Calculated properties

* GaSe (gallium selenide) [No. 58], (120) facet: r²SCAN surface energy 0.43 J/m²
* Al4 Cu3 Ga4 Pt1 [No. 215]: r2SCAN, for the best-conducting or the mean polarisation (remark: above a zero of ε1 at 2.25 eV that is too damped to count) energy of the lowest plasmon for the best-conducting or the mean polarisation 16.19 eV
* Na2Ga2SiP4 [P-421m]: r²SCAN shear modulus 43 GPa, Young's modulus 105 GPa
* Ba2 Ge1 Pb1 Pt2 [No. 4]: r²SCAN shear modulus 18 GPa, Young's modulus 48 GPa
* N4 Ta1 Zr3 [No. 221]: r²SCAN density 9.09 g/cm³, energy above competing phases 121 meV/atom, cohesive energy 7.21 eV/atom, states at Fermi level 0.36 per eV per atom
* Fe-langasite Sr3Fe3NbSi2O14: r2SCAN+U (remark: the magnetic order is undecided) magnetic moment 0.22 μB per atom
* Ag1 B2 Cu1 Se4 [No. 17]: r²SCAN density 5.86 g/cm³, energy above competing phases 63 meV/atom, cohesive energy 3.80 eV/atom
* Er1 I1 Te1 [No. 59]: a model fitted to full electron-phonon transport (PBEsol, on bands fitted to HSE06's) peak power factor with electrons 6 μW/(cm K²)
* Au1 La2 Li1 O6 [No. 14]: r²SCAN density 7.65 g/cm³, energy above competing phases 9 meV/atom, cohesive energy 5.29 eV/atom
* La2SnTe [P4/mmm]: r²SCAN density 6.20 g/cm³, energy above competing phases 7 meV/atom, cohesive energy 4.77 eV/atom, states at Fermi level 0.25 per eV per atom
* CuTa2O6 (copper(II) tantalate) [No. 14]: derived from displacements and Berry phases for the dielectric response (r2SCAN+U) lowest polar vibration 125 cm⁻¹
* Cu3 Mn1 Na6 O12 Ti2 [No. 12]: r2SCAN+U formation energy -2.00 eV per atom
* Cr3 Fe1 O12 Tb4 [No. 14]: r2SCAN+rVV10 (remark: 4f moments left out) magnetic moment 0.00 μB per atom
* SnGe2Te3 [P3m1]: r2SCAN+rVV10 magnetic moment 0.00 μB per atom
* cubic hafnium(IV) nitride [No. 220]: HSE volume 10.7 Å³ per atom; vs experiment: volume 10.75 Å³/atom (diffraction)
* ZnCN2 (zinc cyanamide) [No. 122]: DD-r2SCANH with spin-orbit coupling calculated band gap 6.10 eV; vs experiment: band gap 4.32 eV (indirect gap)
* Ba7 C6 Ca1 N20 O15 Si12 Sr1 [No. 1]: PBE0 calculated band gap 5.73 eV
* B5 Be1 Hf3 [No. 189]: r²SCAN bulk modulus 233 GPa
* Al5 As4 Si1 [No. 82]: r²SCAN bulk modulus 72 GPa
* Br1 Cl1 Li1 Na1 [No. 160]: HSE calculated least direct gap 5.83 eV
* Eu1 Mg1 O8 Si2 Sr2 [No. 13]: r²SCAN density 4.98 g/cm³, energy above competing phases 0 meV/atom, cohesive energy 6.06 eV/atom
* As7 Fe12 Tb2 [No. 174]: r²SCAN density 8.03 g/cm³, energy above competing phases 94 meV/atom, states at Fermi level 0.52 per eV per atom
* O13 Ta2 Ti4 [No. 15]: r2SCANh static dielectric constant 51.0
* C3 In2 Te3 [No. 156], temperature: 300: r2SCAN+rVV10 share of the heat-carrying phonons' scattering that is by four-phonon collisions at 300 K by the Boltzmann equation in r2SCAN 3.7 %, free path beyond which half of the heat is carried at 300 K by the Boltzmann equation in r2SCAN 161.7 nm
* O7 P1 Sm3 [No. 14]: HSE (remark: 4f levels left out) calculated band gap 5.50 eV
* B6 Sc1 V1 Zr1 [No. 187]: r²SCAN magnetic moment 0.00 μB per atom
* Ag1 Cs1 Sn1 Te3 [No. 15]: r2SCAN+rVV10 volume 39.1 Å³ per atom
* Bi4 Cs1 Hf3 Sb1 [No. 191]: phonons alone in PBEsol, at 300 K, with spin-orbit coupling phonon-limited resistivity at 300 K, with spin-orbit coupling 44.33 μΩ cm, mean free path of electrons at 300 K, with spin-orbit coupling 5.1 nm
* TmSiO [P63mc], (10-12) surface: r²SCAN (remark: may be polar) surface energy 1.33 J/m²
* Cd2Hf(CN2)N2 [P-3m1]: r²SCAN formation energy -0.39 eV per atom
* La4 Nd1 O3 [No. 194]: r²SCAN density 6.86 g/cm³, energy above competing phases 71 meV/atom, states at Fermi level 0.53 per eV per atom
* Ir1 O9 Ta3 [No. 173]: r2SCANh volume 11.5 Å³ per atom